Task: estimate the r2SCAN result for CuPdS2 (Pmna).
Answer: atomic volume 18.4 Å³/atom

Task: estimate the r²SCAN+U result for HgFe₂TaO₆ (#2).
Answer: atomic volume 16.9 Å³/atom

Q: What does HSE06 give for Ba2BiI (R-3m)?
A: The calculated bandgap is 1.51 eV.

Task: estimate the HSE06 result for CuZn₂GaPoTe₃ (#31).
Answer: calculated lowest direct bandgap 1.39 eV

Q: What does PBE give for HB₂O₂ (#122)?
A: The atomic volume is 32.6 Å³/atom.

Task: estimate the r²SCAN with spin-orbit coupling result for MgBe₂As₂ (#164).
Answer: r2SCAN spin splitting at the valence band maximum 0.000 meV, valence-band-edge Rashba constant calculated with r²SCAN 0.00 eV Å, r2SCAN spin splitting at the conduction band minimum 0.000 meV, Rashba parameter at the conduction band minimum (r2SCAN) 0.00 eV Å and valley splitting Δv of the valence band edge at the r²SCAN level 0.000 meV

Task: estimate the PBE result for HfZrIrGe (Pmmn).
Answer: magnetic moment 0.00 Bohr magnetons per atom

Task: estimate the an optimally tuned hybrid (PBE-based) result for MgAl2S4 (Pc).
Answer: excess of the minimum direct energy gap over Eg as predicted by the optimally tuned hybrid 0.00 eV, tuned short-range exact-exchange admixture 37.8 % and WF spread Ω for the orbital used to tune the hybrid 1.94 Å²

Q: What does r2SCAN give for europium orthosilicate (Eu₂SiO₄) (#20)?
A: The maximum atomic magnetic moment μ_max is 6.77 μB, the saturation magnetisation μ_0M_s is 1.61 T and the energy of the lowest non-ferromagnetic order relative to the ferromagnetic state is 8 meV per magnetic atom.
As measured, Eu2SiO4 (P21/c) has an ordered moment of 6.36 μB (for Eu, saturation magnetization per Eu ion). As measured, Eu2SiO4 (orthorhombic, Pnma) has a saturation moment per atom of 1.86 μB (single crystal, 0 K).

Q: What does r²SCAN+rVV10 give for CrP2 (C2/m)?
A: The atomic volume is 12.4 Å³/atom.

Task: estimate the HSEsol result for BaCdS₂ (#62).
Answer: atomic volume 26.3 Å³/atom
Experimentally, it has a volume of 26.38 Å³/atom (diffraction).

Q: What does r2SCAN give for YNiP (P63/mmc)?
A: The atomic volume is 16.8 Å³/atom.

Q: What does HSE06 give for FrLiMgI₄ (#23)?
A: The calculated bandgap is 4.92 eV.

Q: What does PBEsol+DMFT at 600 K with a fixed double counting, paramagnetic give for CoBe₅ (#216) (double counting: fixed, kelvin: 600)?
A: The paramagnetic DMFT band gap is 0.0 eV, the DMFT mass enhancement is 1.3, the DMFT electronic specific heat coefficient per formula unit is 9.2 mJ/(mol K²), the max. long-lived local moment mz (DMFT, PM phase) is 0.2 μB and the max. local √⟨m_z²⟩ (DMFT) is 1.28 μB.

Task: estimate the diffusion Monte Carlo on cohesion (with LDA's fixed nodes, against r²SCAN+rVV10) result for cubic strontium chloride.
Answer: cohesive energy correction ΔE_coh from diffusion quantum Monte Carlo -0.10 eV/atom

Task: estimate the r2SCAN result for BaIn₂O₂S₂ (#164).
Answer: enthalpy of formation -1.61 eV/atom

Q: What does r²SCAN+rVV10 give for NaAg₂SbS₃ (#9)?
A: The atomic volume is 22.4 Å³/atom.

Task: estimate the r2SCAN result for Th₃GaN (#221).
Answer: shear modulus 47 GPa and tensile modulus 121 GPa

Q: What does r²SCAN+rVV10 give for CaMg₂TeO₆ (#146)?
A: The enthalpy of formation is -2.46 eV/atom.

Q: What does r²SCAN+U give for TlMn₂OF₅ (#23)?
A: The atomic volume is 14.4 Å³/atom.

Task: estimate the r2SCAN result for RaBaPo₂ (#166).
Answer: enthalpy of formation -1.83 eV/atom

Q: What does r2SCAN give for LiCuMn₂N₂ (#6)?
A: The enthalpy of formation is -0.23 eV/atom.

Q: What does r2SCAN give for RbCuVS₄ (#82)?
A: The atomic volume is 25.0 Å³/atom.

Task: estimate the PBE result for Dy₃RuAl₃Si₂ (#189) (remark: 4f moments left out).
Answer: magnetic moment 0.00 Bohr magnetons per atom

Q: What does PBE give for LaN (Cmcm)?
A: The magnetic moment is 0.00 Bohr magnetons per atom.

Q: What does r²SCAN+rVV10 give for Hf₂ON₂ (#60)?
A: The density is 11.14 g cm⁻³, the energy above the lowest-energy combination of other phases is 86 meV/atom and the E_coh is 7.61 eV/atom.

Q: What does r²SCAN+rVV10 give for Na₂Fe₂Cl₉ (#2)?
A: The enthalpy of formation is -1.29 eV/atom.

Task: estimate the r2SCAN result for Na₂GeTeO₆ (#146).
Answer: density 4.74 g cm⁻³, energy above the lowest-energy combination of other phases -46 meV/atom and E_coh 4.22 eV/atom

Q: What does r2SCAN give for Mn₄Ge (#87)?
A: The magnetic moment is 0.00 Bohr magnetons per atom.

Q: What does r2SCAN give for BeB₂C₂ (#9)?
A: The calculated lowest direct bandgap is 1.60 eV.

Task: estimate the HSE06 result for SiNH (#45).
Answer: calculated bandgap 6.47 eV

Task: estimate the r²SCAN+rVV10 result for Cs₂CuPdBr₅ (#123).
Answer: atomic volume 30.8 Å³/atom